Computed values

Formula & Space group & System & Theory & Remark & Result & expt. \\
\hline
trigonal PtNi$_2$ & P$\bar{3}$m1 & - & PBEsol+SOC & - & net spin moment 0.51 μ_B/atom & - \\
NdNiAl2 & Cmcm & -1% uniaxial strain along [001] & DFT (PBEsol) & doubtful: the run may have ended in a false, metastable or unconverged electronic or spin state & average DOS within approximately ±0.2 eV of the Fermi level 2.164 states/eV per atom; spin polarization around the Fermi energy 71.14 %; maximum spin magnetic moment on a single atom 3.112 Bohr magnetons & - \\
Ba2RuZnO6 & Fm-3m & - & DFT (PBEsol) & not the ground state & average DOS within approximately ±0.2 eV of the Fermi level 0.518 states/eV per atom; spin polarization around the Fermi energy 86.78 %; Voigt–Reuss–Hill shear modulus 61.50 GPa; Young's modulus (Voigt–Reuss–Hill average) 161.2 GPa; maximum spin magnetic moment on a single atom 1.024 Bohr magnetons; Poisson's ratio (Hill) 0.310 & - \\
orthorhombic Cs$_4$Ag$_2$AsBi & Amm2 & - & vdW-DF-cx & doubtful: it includes the strain energy of another functional's geometry & ΔE$_f$ -0.37 eV atom⁻¹ & - \\
Ba2CoCuN2 & Pmmm & - & HSE06 hybrid DFT & - & maximum spin magnetic moment on a single atom 1.759 Bohr magnetons & - \\
MgAg2GeSe4 & Ama2 & - & MS1 & - & energy at which optical absorption first reaches 10 per micrometre 1.622 eV; reflectance at 589 nm 23.68 %; refractive index at 589 nm 2.748; imaginary refractive index (589 nm) 0.597; refractive index at 193 nm 2.395; imaginary refractive index (193 nm) 1.804 & - \\
hexagonal SrPtO$_3$ & P6$_3$22 & - & HSE06 hybrid DFT & - & ΔE$_f$ -1.58 eV atom⁻¹ & - \\
Y2ScInP4 & I-4m2 & - & PET-MAD-S 1.6 (machine-learned potential) & - & Voigt–Reuss–Hill shear modulus 45.78 GPa; Young's modulus (Voigt–Reuss–Hill average) 116.6 GPa; C11 191.6 GPa; C12 30.50 GPa; C13 39.11 GPa; C33 171.9 GPa & - \\
cubic GeH$_4$ & I$\bar{4}$3m & - & r2SCAN0 & - & computed smallest direct gap 8.592 eV; median energy of optical transitions 10.31 eV & - \\
monoclinic C$_2$H$_8$N$_2$ & P2$_1$/c & at 2 GPa & HSE06+D3 & - & average volume per atom 6.3 Å³/atom & C2H8N2 (P21/c) at ambient pressure: volume 6.70 Å³/atom (296 K, diffraction) \\
tetragonal HfTiRuCo & P4mm & - & r2SCAN meta-GGA & - & average volume per atom 14.9 Å³/atom & - \\
tetragonal CS$_2$ & P4$_2$/mnm & at 4.5 GPa & HSE06+D3 & - & dilatation ΔV/V -34.23 % & - \\
triclinic C$_4$H$_4$AlI$_3$N$_2$ & P$\bar{1}$ & on the lattice of C4H4GaI3N2 & HSE06+D3(BJ) & - & computed E$_g$ 3.16 eV & - \\
triclinic C$_6$H$_2$B$_2$Cl$_2$S$_4$ & P$\bar{1}$ & at 2 GPa & B3LYP & - & computed E$_g$ 4.08 eV & - \\
VPt2Se3Te3 & Cm & - & r2SCAN+rVV10 & doubtful: it includes the strain energy of another functional's geometry & ΔE$_f$ -0.44 eV atom⁻¹ & - \\
triclinic C$_4$H$_5$NO$_4$S & P$\bar{1}$ & - & r2SCAN+D3(BJ) & - & longest H–X distance (X = first-shell neighbor) 1.092 angstrom & - \\
orthorhombic Y$_2$TiFe$_3$Ge$_4$ & C222 & - & MACE-MPA-0 (machine-learned potential) & - & bulk modulus K 78 GPa & - \\
monoclinic ordered Cs$_{0.5}$K$_{0.5}$TiO$_6$I & C2 & - & HSE06 hybrid DFT & - & average volume per atom 16.6 Å³/atom & - \\
Ca3Cu2O5 & Immm & - & DFT (PBEsol) & - & computed E$_g$ 0.00 eV & - \\
tetragonal TiMoCo$_3$Al$_3$ & P$\bar{4}$m2 & - & HSE06 hybrid DFT & - & computed E$_g$ 0.00 eV & - \\
tetragonal AgCu$_3$Zn$_4$ & P4/mmm & - & DFT-LDA & - & average volume per atom 12.5 Å³/atom & - \\
tetragonal ordered In$_{0.5}$Al$_{0.5}$S & I$\bar{4}$2d & - & HSE06 hybrid DFT & - & computed smallest direct gap 2.566 eV; directionally averaged hole effective mass (harmonic mean) 0.565 m0 & - \\
rhombohedral GdCuSTe & R$\bar{3}$m & +1% uniaxial strain along [0001] & r2SCAN meta-GGA & - & computed E$_g$ 1.19 eV & - \\
monoclinic ordered AuAsSe$_{0.5}$S$_{0.5}$ & Pc & - & r2SCAN+D3(BJ) & - & computed smallest direct gap 0.846 eV & - \\
monoclinic C$_{14}$H$_8$S$_2$ & P2$_1$/c & - & HSE06+D3(BJ) & - & bulk modulus K 11 GPa & - \\
triclinic ordered KSbS$_{0.5}$Se$_{1.5}$ & P1 & at 4 GPa & HSE06 hybrid DFT & - & computed smallest direct gap 1.686 eV; directionally averaged hole effective mass (harmonic mean) 0.487 m0 & - \\
rhombohedral Cd$_2$Sn$_2$ZnSe$_5$ & R3m & at 3 GPa & r2SCAN meta-GGA & - & length of lattice vector a 3.998 angstrom; lattice constant c 49.30 angstrom; theoretical density 6.734 g/cm^3; average nearest-neighbour interatomic distance 2.807 angstrom; shortest Se–X distance (X in the first shell) 2.679 angstrom; longest Se–X distance (X = first-shell neighbor) 2.931 angstrom & - \\
monoclinic TaMo$_3$Se$_6$Te$_2$ & Cm & - & HSE06+D3(BJ) & doubtful: it includes the strain energy of another functional's geometry & ΔE$_f$ -0.64 eV atom⁻¹ & - \\
tetragonal ordered CdS$_{0.5}$Se$_{0.25}$Te$_{0.25}$ & P$\bar{4}$m2 & - & PET-OMAD-S (machine-learned potential) & without LO-TO splitting & highest Γ-point phonon frequency 264 cm-1 & - \\
trigonal Sn$_3$Ge$_2$Si$_7$ & P3m1 & -2% biaxial strain in the (11-20) plane & r2SCAN+SOC & - & energy difference ΔE with respect to the unstrained lattice 10.27 meV atom⁻¹; average in-plane normal stress (+ tensile, − compressive) -3.489 GPa & - \\
monoclinic BaCdTiSe$_4$ & P2$_1$/m & - & r2SCAN meta-GGA & doubtful & CBM effective mass 1.67 m0 & - \\
tetragonal Sc$_4$NiIn$_3$ & P4/mmm & no spin & SOGGA11 & - & average DOS within approximately ±0.4 eV of the Fermi level 0.777 states/eV per atom; relative energy E$_{rel}$ (FM-initialized state taken as zero) 33.52 meV per Ni atom & - \\